Q: What does DFT (PBEsol) give for AlGa$_2$As$_3$ (P3m1, #156) (+2.4% biaxial strain in the (0001) plane)?
A: The atomic volume is 23.6 A^3/atom.

Task: estimate the DFT (PBE) result for In$_2$Sc$_5$N$_7$ (I4/mmm, #139) (-1.5% uniaxial strain along [001]).
Answer: atomic volume 11.9 A^3/atom

Q: What does SevenNet-l3i5 (machine-learned potential) give for Pd$_5$Co$_2$Fe$_3$ (C2/m, #12)?
A: The atomic volume is 13.7 A^3/atom.

Q: What does MACE-MPA-0 (machine-learned potential) give for CuAl3 (C2/m) (+2.4% uniaxial strain along [100])?
A: The atomic volume is 15.1 A^3/atom.

Task: estimate the r2SCAN meta-GGA result for ZnMgO$_2$ (Cm, #8) (+2% biaxial strain in the (100) plane).
Answer: atomic volume 12.0 A^3/atom

In experiments on unstrained PbTiO3 (I4/m), the volume is 14.65 Å³/atom (293 K, diffraction).
Task: estimate the DFT (PBE) result for pre-perovskite lead titanate (+1% uniaxial strain along [110]).
Answer: atomic volume 15.4 A^3/atom

Q: What does MACE-MPA-0 (machine-learned potential) give for TiFeLa$_2$S$_6$ (Fm-3m, #225)?
A: The atomic volume is 20.4 A^3/atom.

Q: What does CHGNet 0.3.0 (machine-learned potential) give for Fe$_3$Mn$_3$Ge$_2$ (P-6m2, #187)?
A: The atomic volume is 12.0 A^3/atom.

Task: estimate the SevenNet-0 (machine-learned potential) result for Sn$_8$CuAu (C222, #21) (-0.8% uniaxial strain along [010]).
Answer: atomic volume 25.4 A^3/atom

In experiments on unstrained IrO2 (P42/mnm), the volume is 10.68 Å³/atom (diffraction).
Task: estimate the PET-OMat-S (machine-learned potential) result for IrO$_2$ (iridium oxide) (P4$_2$/mnm, #136) (-2.25% biaxial strain in the (001) plane).
Answer: atomic volume 10.6 A^3/atom

Task: estimate the DFT-LDA result for Hf$_4$CN$_3$ (Cmmm, #65).
Answer: atomic volume 11.3 A^3/atom

When TaC (Fm-3m) at ambient pressure is measured, the volume is 11.04 Å³/atom (diffraction).
Q: What does SevenNet-0 (machine-learned potential) give for TaC (tantalum carbide) (P6$_3$/mmc, #194) (at 3 GPa)?
A: The atomic volume is 13.0 A^3/atom.

In experiments on YB2 (P6/mmm), the volume is 12.12 Å³/atom (diffraction).
Task: estimate the DFT (PBEsol) result for AlB2-type yttrium diboride (P6/mmm, #191).
Answer: atomic volume 11.8 A^3/atom

Q: What does PET-OMat-S (machine-learned potential) give for NaFeAs (sodium iron arsenide) (P4/nmm, #129) (-2% uniaxial strain along [001])?
A: The atomic volume is 17.9 A^3/atom.

Q: What does PET-MAD-S 1.6 (machine-learned potential) give for Mo$_3$WN$_4$ (P2/m, #10) (+1% uniaxial strain along [010])?
A: The atomic volume is 10.0 A^3/atom.

When Li2SO4 (P21/c) is measured, the volume is 11.70 Å³/atom (diffraction).
Task: estimate the MACE-MPA-0 (machine-learned potential) result for monoclinic lithium sulfate.
Answer: atomic volume 12.4 A^3/atom

When unstrained Ce2BiO2 (I4/mmm) is measured, the volume is 22.35 Å³/atom (diffraction).
Task: estimate the DFT (PBEsol) result for Ce2BiO2 (cerium bismuth oxide) (I4/mmm) ((100) plane strained biaxially by +3%).
Answer: atomic volume 20.9 A^3/atom

Experimentally, ZrO2 (Pca21) has a volume of 11.28 Å³/atom (diffraction).
Task: estimate the PET-MAD-S 1.6 (machine-learned potential) result for ferroelectric orthorhombic zirconia.
Answer: atomic volume 11.4 A^3/atom

Task: estimate the EAM (force field) result for Ta2Ag (I4/mcm).
Answer: atomic volume 18.4 A^3/atom

Task: estimate the PET-OMAD-S (machine-learned potential) result for Ge$_2$Sn (P-3m1, #164).
Answer: atomic volume 26.7 A^3/atom

Q: What does r2SCAN meta-GGA give for CdZnTe$_2$ (P-4m2, #115)?
A: The atomic volume is 31.8 A^3/atom.

When unstrained CaSnO3 (R-3) is measured, the volume is 13.29 Å³/atom (diffraction).
Task: estimate the rigid-ion Morse (force field) result for CaSnO3 (R-3) (+1% uniaxial strain along [0001]).
Answer: atomic volume 13.4 A^3/atom

Task: estimate the DFT (PBE) result for Pb$_3$Ru$_2$ (P-4c2, #116).
Answer: atomic volume 22.0 A^3/atom

Task: estimate the bond-order (force field) result for Cd$_2$SeTe (P3m1, #156) (-1.5% biaxial strain in the (0001) plane).
Answer: atomic volume 30.1 A^3/atom

In experiments on unstrained RuSmSi (P4/nmm), the volume is 19.50 Å³/atom (diffraction).
Q: What does DFT (PBEsol) give for RuSmSi (P4/nmm, #129) (+1.6% biaxial strain in the (001) plane)?
A: The atomic volume is 20.0 A^3/atom.

Task: estimate the DFT (PBE) result for NiPd$_2$PtSi$_4$ (Pm, #6).
Answer: atomic volume 14.5 A^3/atom

Task: estimate the DFT (PBE) result for CSiGe (Cm).
Answer: atomic volume 14.4 A^3/atom

Q: What does SevenNet-l3i5 (machine-learned potential) give for AlCuAgPt (Pmmm, #47)?
A: The atomic volume is 14.8 A^3/atom.

When Re3B (Cmcm) at ambient pressure is measured, the volume is 12.21 Å³/atom (diffraction).
Q: What does r2SCAN meta-GGA give for Re$_3$B (Cmcm, #63) (at 6 GPa)?
A: The atomic volume is 12.2 A^3/atom.

Experimentally, unstrained K2Te3 (Pnma) has a volume of 37.70 Å³/atom (diffraction).
Q: What does PBE+D3(BJ) give for K$_2$Te$_3$ (potassium tritelluride) (Pnma, #62) (+2.25% biaxial strain in the (001) plane)?
A: The atomic volume is 37.3 A^3/atom.

Q: What does DFT (PBE) give for Bi$_2$SbS$_3$ (P-3m1, #164) (at 1.5 GPa)?
A: The atomic volume is 24.4 A^3/atom.

Task: estimate the SevenNet-l3i5 (machine-learned potential) result for RuHfSr$_2$O$_6$ (P4/mmm, #123) (-1.5% biaxial strain in the (110) plane).
Answer: atomic volume 13.1 A^3/atom